{"formula": "Fe2Ni(0001) surface", "sg": "P-3m1", "case": "4.9 Å film", "xc": "PBE", "calculated bandgap energy [eV]": 0.0}
{"formula": "MoReS4", "sg": "Cm", "case": "nanosheet, 3 layers", "xc": "PBE", "calculated bandgap energy [eV]": 0.0}
{"formula": "HgZnO2", "sg": "P3m1", "case": "(11-20) surface, 5.1 Å film", "xc": "PBE0+D3(BJ)", "calculated bandgap energy [eV]": 3.5}
{"formula": "BaH2(100) surface", "sg": "Pnma", "case": "13.3 Å film", "xc": "HSE06@PBE", "calculated bandgap energy [eV]": 3.8}
{"formula": "BN", "sg": "P-6m2", "case": "sheet, 1 layer", "expt.": "BN (P-6m2): optical gap 5.83 eV (film, 1 layer, UV-vis absorption)", "xc": "HSE06@PBE", "calculated bandgap energy [eV]": 5.6}
{"formula": "γ-TiCu(101) surface", "sg": "P4/nmm", "case": "8.3 Å film", "xc": "PBEsol", "calculated bandgap energy [eV]": 0.0}
{"formula": "Cs2PtCl3I3(11-20) surface", "sg": "R3m", "case": "4.0 Å film", "xc": "PBEsol", "calculated bandgap energy [eV]": 1.5}
{"formula": "t-Te(0001) surface", "case": "14.0 Å film", "expt.": "bulk Te (P3121): band gap 0.34 eV (crystalline Te)", "xc": "HSE06", "calculated bandgap energy [eV]": 0.0}